DFT (r2SCAN) run on In2S2Te in I4_1md, O-for-S substitution, 1 in every 12 substituted finished: unit cell dimension a = 7.590 Å, lattice constant c = 10.90 Å, ⟨d⟩ from the doped site to its 3 NNs = 2.110 Å, ΔV/V (per-atom volumes) = -2.614 %
DFT (PBEsol) run on Sr2PdNi3Ge4 in C222, Ga-for-Ge substitution (site 1 of 3), 1 in every 12 substituted finished: unit cell dimension a = 5.941 Å, lattice constant b = 5.950 Å, lattice constant c = 9.842 Å, ⟨d⟩ from the doped site to its 4 NNs = 2.449 Å, ΔV/V (per-atom volumes) = 0.035 %
DFT (r2SCAN) run on MgLaRu2Ge2 in P4mm, Ni substituting for Ru, 1 in 8 finished: unit cell dimension a = 4.256 Å, lattice constant c = 6.545 Å, ⟨d⟩ from the doped site to its 4 NNs = 2.464 Å, ΔV/V (per-atom volumes) = -1.005 %
DFT (PBEsol) run on FeCo3Ga2 in P-3m1, Mn-for-Fe substitution, Mn doping level: 25% finished: unit cell dimension a = 3.991 Å, lattice constant c = 9.813 Å, ⟨d⟩ from the doped site to its 8 NNs = 2.453 Å, ΔV/V (per-atom volumes) = 0.046 %
DFT (r2SCAN) run on Mg6CoSn2 in P-62m, Cu-for-Mg substitution (13-fold site), 1 in every 18 substituted finished: unit cell dimension a = 8.082 Å, lattice constant c = 3.232 Å, ⟨d⟩ from the doped site to its 13 NNs = 3.097 Å, ΔV/V (per-atom volumes) = -1.645 %
DFT (r2SCAN) run on V5S8 in C2/m, Zr-for-vanadium substitution (site 1 of 3), 1 in every 10 substituted finished: unit cell dimension a = 11.55 Å, lattice constant b = 6.997 Å, lattice constant c = 8.136 Å, ⟨d⟩ from the doped site to its 6 NNs = 2.549 Å, ΔV/V (per-atom volumes) = 8.017 %
DFT (r2SCAN) run on Sc3InN4 in Cmmm finished: unit cell dimension a = 6.415 Å, lattice constant b = 12.86 Å, lattice constant c = 4.543 Å
DFT (r2SCAN) run on WC-type ZrTe, Ca-for-Zr substitution, Ca doping level: 5.56% finished: unit cell dimension a = 3.826 Å, lattice constant c = 3.880 Å, ⟨d⟩ from the doped site to its 6 NNs = 2.992 Å, ΔV/V (per-atom volumes) = 1.313 %
hybrid DFT (HSE06) run on MgGeP2 in I-42d, Bi-for-P substitution, Bi doping level: 5% finished: unit cell dimension a = 5.798 Å, lattice constant c = 10.70 Å, ⟨d⟩ from the doped site to its 4 NNs = 2.722 Å, ΔV/V (per-atom volumes) = 2.032 %
DFT (r2SCAN) run on LiHFeAsO5 in P-1, Cd substituting for Li, 1 in 4 (remark: not the ground state) finished: unit cell dimension a = 5.349 Å, lattice constant b = 5.596 Å, lattice constant c = 7.515 Å, ⟨d⟩ from the doped site to its 6 NNs = 2.328 Å, ΔV/V (per-atom volumes) = 3.645 %
DFT (PBEsol) run on HfZrO4 in I4_1/a finished: unit cell dimension a = 5.048 Å, lattice constant c = 10.31 Å
DFT (r2SCAN) run on D019 MoCo3 finished: unit cell dimension a = 5.047 Å, lattice constant c = 4.113 Å [experimental value: a = 5.125, c = 4.113 Å (quoted from experiment)]
DFT (r2SCAN) run on Ba2Ag2Se3 in P-1 finished: unit cell dimension a = 4.415 Å, lattice constant b = 8.476 Å, lattice constant c = 11.40 Å
r²SCAN+rVV10 run on 2H-MoTe2 in P6_3/mmc, Al-for-Mo substitution, 1 in every 8 substituted finished: unit cell dimension a = 3.585 Å, lattice constant c = 14.11 Å, ⟨d⟩ from the doped site to its 6 NNs = 2.784 Å, ΔV/V (per-atom volumes) = 1.927 %
DFT (r2SCAN) run on PtIn2 in Fm-3m, Co-for-Pt substitution, 1 in every 8 substituted finished: unit cell dimension a = 6.375 Å, ⟨d⟩ from the doped site to its 8 NNs = 2.666 Å, ΔV/V (per-atom volumes) = -1.377 %
DFT (r2SCAN) run on δ′-Ti2N in I4_1/amd, Se-for-N substitution, 1 in every 10 substituted finished: unit cell dimension a = 4.212 Å, lattice constant c = 8.941 Å, ⟨d⟩ from the doped site to its 6 NNs = 2.333 Å, ΔV/V (per-atom volumes) = 5.127 %
DFT (r2SCAN) run on Ba3SrPt2O9 in P-3m1, Ca-for-Ba substitution (9-fold site), 1 in every 6 substituted finished: unit cell dimension a = 5.867 Å, lattice constant c = 7.494 Å, ⟨d⟩ from the doped site to its 9 NNs = 2.782 Å, ΔV/V (per-atom volumes) = -0.247 %
DFT (PBEsol) run on Ti2MnFe in P4/mmm finished: unit cell dimension a = 2.928 Å, lattice constant c = 5.868 Å, crystallographic density Dx = 6.819 g/cc, mean NN distance = 2.537 Å, shortest interatomic contact = 2.537 Å
r²SCAN+rVV10 run on beta-InSe in P6_3/mmc, Re-for-Se substitution, Re doping level: 6.25% finished: unit cell dimension a = 4.022 Å, lattice constant c = 16.25 Å, ⟨d⟩ from the doped site to its 3 NNs = 2.788 Å, ΔV/V (per-atom volumes) = -3.744 %
r²SCAN+rVV10 run on Ge2Sb4SeTe7 in Pm, Hg-for-Sb substitution (site 3 of 4), 1 in every 8 substituted finished: unit cell dimension a = 7.276 Å, lattice constant b = 4.197 Å, lattice constant c = 14.08 Å, ⟨d⟩ from the doped site to its 6 NNs = 3.225 Å, ΔV/V (per-atom volumes) = -1.031 %
DFT (r2SCAN) run on AuAg2In in P4/mmm, Pb substituting for In, 1 in 8 finished: unit cell dimension a = 4.154 Å, lattice constant c = 4.311 Å, ⟨d⟩ from the doped site to its 12 NNs = 3.034 Å, ΔV/V (per-atom volumes) = 1.307 %
DFT (r2SCAN) run on auricupride (AuCu3), Ni-for-Cu substitution, 1 in every 24 substituted finished: unit cell dimension a = 3.732 Å, ⟨d⟩ from the doped site to its 12 NNs = 2.625 Å, ΔV/V (per-atom volumes) = -0.409 %
r²SCAN+D3(BJ) run on LuSbI6 in C2, Br-for-I substitution (site 3 of 3), 1 in every 24 substituted finished: unit cell dimension a = 7.441 Å, lattice constant b = 12.89 Å, lattice constant c = 7.376 Å, ⟨d⟩ from the doped site to its 2 NNs = 2.812 Å, ΔV/V (per-atom volumes) = -0.543 %
DFT (PBEsol) run on V2TaNb2C5 in C2/m finished: unit cell dimension a = 10.18 Å, lattice constant b = 3.067 Å, lattice constant c = 7.506 Å